DFT results

| Compound | Symmetry | System | Method | Remark | Result | measured |
|---|---|---|---|---|---|---|
| TaNbCo6Al4 | I4/mmm | - | HSE06 | - | D(E) averaged from about 0.4 eV below to about 0.4 eV above E_F 0.343 states/eV per atom; highest Gamma-point phonon wavenumber of the calculated cell 416.9 1/cm; mixing enthalpy with respect to P4/mmm NbCo3Al2 and P4/mmm TaCo3Al2 -0.323 meV atom⁻¹ | - |
| SrZnC2O6 | R-3, No. 148 | (10-10) biaxial strain, ε = +0.75% | r2SCAN | - | c 16.76 angstrom; D_calc 3.891 g/cm³; mean nearest-neighbour distance 1.491 angstrom; minimum first-shell distance around Sr 2.537 angstrom; distance from strontium to the furthest atom in its first coordination sphere 2.547 angstrom; ε_⊥ (normal to the (10-10) plane) -0.699 % | - |
| BaCaZnTe3 | Cmcm | - | r2SCAN | - | static k value 13.5 | - |
| IrAsTe | Pmn21 | - | r2SCAN | - | distance from arsenic to the furthest atom in its first coordination sphere 2.670 angstrom | - |
| hafnium trisulfide (HfS3) | P21/m, No. 11 | under uniaxial strain of +1% in the [100] direction | rMGGAC | - | computed E_g (direct) 1.705 eV | HfS3 (monoclinic ZrSe3-type, P21/m): smallest direct gap = 2.3 eV (nanostructure, UV-vis-NIR absorption) |
| Hf-Ru-Au compound Hf2RuAu | Fm-3m, No. 225 | - | r2SCAN | without LO-TO splitting | top zone-centre optical mode 137 1/cm | - |
| Pd5Mg | Cmmm | - | HSE06 | - | D(E) averaged from about 0.2 eV below to about 0.2 eV above E_F 0.600 states/eV per atom | - |
| Rb2TiCl2I4 | C2/m | - | PBEsol | - | m_h* (harmonic average over directions) 1.054 m0; arithmetic mean of the Voigt and Reuss shear moduli 5.68 GPa; Young's modulus E in the Hill approximation 14.75 GPa; ν (Hill average) 0.299; longitudinal wave velocity of the polycrystalline aggregate 2.163 km/s | - |
| Li3InAl2Se6 (lithium indium aluminum selenide) | I-4, No. 82 | - | r2SCAN | - | static k value 7.4 | - |
| Y2HfO3 (yttrium hafnium oxide) | I4/mmm, No. 139 | with the lattice vectors of Y2HfN3 | HSE06 | - | computed band gap 0.00 eV | - |
| ordered K1.5Li1.5P | R-3m, No. 166 | - | PBEsol | - | ΔH_f -0.43 eV per atom | - |
| hexagonal tungsten carbide | - | sheared by +2.25% between the [0001] and [11-20] axes | HSE06 | without LO-TO splitting | top zone-centre optical mode 658 1/cm | - |
| Ag3VTe4 (silver vanadium telluride) | P-43m, No. 215 | (110) biaxial strain, ε = -2% | PBEsol | - | strain energy 2.544 meV atom⁻¹; mean biaxial stress (tension positive) -0.661 GPa | - |
| BeMg3S4 (beryllium magnesium sulfide) | P-43m, No. 215 | - | r2SCAN+D4 | - | average electronic part of the relative permittivity 4.060; long-wavelength index of refraction (isotropic average) 2.015; birefringence (n_e − n_o) 0.000 | - |
| Ru-Al compound RuAl5 | P-62m, No. 189 | - | HISS | without LO-TO splitting | top zone-centre optical mode 423 1/cm | - |
| AuGeAs2 | C2/m, No. 12 | +1.5% equibiaxial strain in (010), other strain components zero | PBEsol | - | mean nearest-neighbour distance 2.570 angstrom; minimum first-shell distance around Ge 2.744 angstrom; distance from germanium to the furthest atom in its first coordination sphere 2.822 angstrom | - |
| ordered Ge0.6Si0.4 | I41/amd, No. 141 | - | HSE06 | - | min. optical phonon freq. at Γ (imag. as negative) 70.96 1/cm | - |
| Ti4GaN2S | P-6m2, No. 187 | with the lattice vectors of Ti4GaC2S | PBEsol | - | D(E) averaged from about 0.2 eV below to about 0.2 eV above E_F 0.523 states/eV per atom | - |
| CaAlSb (calcium aluminum antimonide) | I4/mmm, No. 139 | - | MS-PBEl | - | ΔH_f -0.47 eV per atom | - |
| Ca-Sc-Rh compound CaScRh2 | P4/mmm, No. 123 | - | OFR2 | - | ΔH_f -0.64 eV per atom | - |
| MgIn2SnAs4 (magnesium indium tin arsenide) | I-42m, No. 121 | pressure: 1 GPa | PBEsol | - | min. optical phonon freq. at Γ (imag. as negative) 50.10 1/cm | - |
| Hf-Pd-Au compound HfPd2Au | I4/mmm, No. 139 | - | PBEsol | without LO-TO splitting | top zone-centre optical mode 182 1/cm | - |
| Al3PAs2 | P63mc, No. 186 | - | PBEsol | - | speed of sound (shear waves, polycrystal) 3.492 km/s; Debye temperature (elastic) 412.9 K | - |
| Ag2LaInSi (silver lanthanum indium silicide) | I4mm, No. 107 | - | PET-OMat-S (machine-learned potential) | - | incompressibility 74 GPa | - |
| NdIrSi3 (neodymium iridium silicide) | I4mm, No. 107 | with the lattice vectors of NdCoSi3 | PBEsol+SOC | - | D(E) averaged from about 0.2 eV below to about 0.2 eV above E_F 1.054 states/eV per atom; maximum local spin moment 2.887 Bohr magnetons; largest absolute orbital contribution to an atom's magnetic moment 1.935 Bohr magnetons | - |
| Sc-Zr-Sn compound Sc3ZrSn2 | P-4m2, No. 115 | - | SCAN | doubtful: it includes the strain energy of another functional's geometry | ΔH_f -0.63 eV per atom | - |
| chalcopyrite magnesium silicon nitride | - | - | DD-RSH-CAM | - | computed E_g (direct) 5.924 eV | MgSiN2 (Pna21): smallest direct gap = 6.35 eV (film, optical transmittance) |
| Nb-Au compound Nb4Au | I4/m, No. 87 | - | PET-OMAD-S (machine-learned potential) | - | min. optical phonon freq. at Γ (imag. as negative) 101.3 1/cm | - |
| CaIrNiSi2 | I-4m2 | - | HSE06 | without LO-TO splitting | top zone-centre optical mode 407 1/cm | - |
| KCuSe (potassium copper selenide) | Cmcm, No. 63 | with the lattice vectors of KCuS | HSE06 | - | computed E_g (direct) 3.027 eV | - |
| Ba-Mg-Pt-Zn compound BaMgPt2Zn | I-4m2, No. 119 | - | r2SCAN | - | room-temperature resistivity 18.1 μΩ-cm | - |
| In-Cu-Sn compound InCu4Sn | F-43m, No. 216 | with the lattice vectors of AgCu4Sn | PBEsol | - | e-ph coupling constant 0.231; mean free path of electrons at 300 K 19.47 nm | - |